{"compound": "silver cadmium vanadium telluride Ag2CdVTe4", "space_group": "I-42m", "method": "PBEsol", "cell volume per atom [Å³ per atom]": 30}
{"compound": "wurtzite CdSe", "space_group": "P63mc", "system": "at 8 GPa", "method": "PET-OMat-S (machine-learned potential)", "cell volume per atom [Å³ per atom]": 26, "measured": "CdSe (P63mc) at ambient pressure: volume = 28.05 Å³/atom (diffraction)"}